DFT results

| Formula | Symmetry | System | Method | Remark | Result | experiment |
|---|---|---|---|---|---|---|
| LiZr3Se6 | P-3m1 | - | PBE | - | density of states within about 0.2 eV of the Fermi level 0.283 states/eV per atom | - |
| MoReSe4 | No. 187 | under an applied pressure of 1.5 GPa | PBE+D3(BJ) | - | density of states within about 0.2 eV of the Fermi level 0.521 states/eV per atom | - |
| NbSe2 | - | sheet, +1.2% biaxial strain in its plane | PBEsol | - | density of states within about 0.2 eV of the Fermi level 0.925 states/eV per atom; energy relative to the unstrained cell 3.976 meV/atom; mean in-plane stress, positive in tension 1.454 N/m | - |
| Co4InBi | P-6m2 | - | SCAN | - | density of states within about 0.2 eV of the Fermi level 1.182 states/eV per atom; spin polarisation near the Fermi level -76.66 %; largest spin moment on one atom 1.787 μB | - |
| beta′-NbRu | - | -2.4% uniaxial strain parallel to [110] | PBE | - | density of states within about 0.2 eV of the Fermi level 1.180 states/eV per atom; mean Fermi velocity 4.595 10⁵ m/s; uniaxial stress, positive in tension -3.745 GPa | - |
| Ga3Al | No. 139 | - | PBE | - | density of states within about 0.2 eV of the Fermi level 0.414 states/eV per atom; mean Fermi velocity 14.28 10⁵ m/s | - |
| NiGaAs | F-43m | - | PBEsol | - | density of states within about 0.2 eV of the Fermi level 0.326 states/eV per atom; mean Fermi velocity 6.934 10⁵ m/s | - |
| Li2Cu | No. 160 | - | PW91 | doubtful | density of states within about 0.2 eV of the Fermi level 0.367 states/eV per atom | - |
| TiRu2Al | No. 225 | cell parameters taken from TiNi2Al | r²SCAN | - | density of states within about 0.2 eV of the Fermi level 0.785 states/eV per atom; mean Fermi velocity 3.726 10⁵ m/s | - |
| MoCrSi2 | P21 | -2.4% biaxial strain in the (001) plane | PBE | - | density of states within about 0.2 eV of the Fermi level 0.726 states/eV per atom; spin polarisation near the Fermi level 17.65 % | - |
| Ta2Nb3C2N3 | No. 38 | +3.6% equibiaxial strain in (001) | r²SCAN | - | density of states within about 0.2 eV of the Fermi level 0.511 states/eV per atom; energy relative to the unstrained cell 58.97 meV/atom; mean in-plane stress, positive in tension 22.55 GPa | - |
| titanium ditelluride | - | two-dimensional (2D) nanosheet | PBE | - | density of states within about 0.2 eV of the Fermi level 0.478 states/eV per atom | - |
| HfZr | No. 187 | - | LDA | - | density of states within about 0.2 eV of the Fermi level 0.924 states/eV per atom | - |
| CoCu | No. 187 | +1.6% equibiaxial strain in (10-10) | PBE | - | density of states within about 0.2 eV of the Fermi level 0.967 states/eV per atom; mean Fermi velocity 3.324 10⁵ m/s; spin polarisation near the Fermi level -65.37 %; largest spin moment on one atom 1.634 μB; energy relative to the unstrained cell 4.795 meV/atom; mean in-plane stress, positive in tension 4.246 GPa | - |
| zirconium monosulfide | No. 129 | - | GFN1-xTB (tight binding) | - | density of states within about 0.2 eV of the Fermi level 3.601 states/eV per atom; mean Fermi velocity 0.799 10⁵ m/s | - |
| Al2PBr | No. 166 | under an applied pressure of 1 GPa | LDA | - | density of states within about 0.2 eV of the Fermi level 0.433 states/eV per atom | - |
| LiFeP | No. 129 | -1.5% uniaxial strain parallel to [001] | r²SCAN | - | density of states within about 0.2 eV of the Fermi level 0.473 states/eV per atom; energy relative to the unstrained cell 0.939 meV/atom; uniaxial stress, positive in tension -1.612 GPa | - |
| Be3AlPBi2 | No. 187 | under an applied pressure of 2 GPa | WC | - | density of states within about 0.2 eV of the Fermi level 0.236 states/eV per atom | - |
| Mg2AuAg | No. 225 | -3% equibiaxial strain in (111) | revPBE | - | density of states within about 0.2 eV of the Fermi level 0.271 states/eV per atom; mean Fermi velocity 12.76 10⁵ m/s; mean in-plane stress, positive in tension -5.334 GPa | - |
| AuAgSn3 | No. 5 | +3.6% [001]/[010] shear strain | WC | - | density of states within about 0.2 eV of the Fermi level 0.378 states/eV per atom; energy relative to the unstrained cell 1.355 meV/atom; shear stress 0.503 GPa | - |
| CSi3 | No. 156 | +2.4% equibiaxial strain in (0001) | TPSS | - | density of states within about 0.2 eV of the Fermi level 0.097 states/eV per atom | - |
| NbTa | No. 221 | - | LDA | - | density of states within about 0.2 eV of the Fermi level 1.428 states/eV per atom; mean Fermi velocity 5.507 10⁵ m/s; shear modulus (Hill average) 50.23 GPa; Young's modulus (Hill average) 139.4 GPa; elastic constant C11 290.1 GPa; elastic constant C12 164.4 GPa | - |
| BiInO2Te | I4mm | on the lattice of BiInO2Se | r²SCAN | - | density of states within about 0.2 eV of the Fermi level 0.161 states/eV per atom | - |
| fcc nickel | - | - | r²SCAN | - | density of states within about 0.2 eV of the Fermi level 1.292 states/eV per atom; mean Fermi velocity 3.390 10⁵ m/s; spin polarisation near the Fermi level -77.93 %; largest spin moment on one atom 0.777 μB; Drude plasma energy (mean over directions) 7.652 eV; resistivity times mean free path, ρλ (mean over directions) 4.571 10⁻¹⁶ Ω m² | ordered moment 0.62 μB (for Ni, neutron scattering), plasma energy 4.88 eV (Drude fit by eye to infrared optical constants); Ni (Fm-3m): product of resistivity and mean free path 18.3 10⁻¹⁶ Ω m² (film, 295 K, by Fuchs' model, Fuchs-Sondheimer fit of resistivity against thickness) |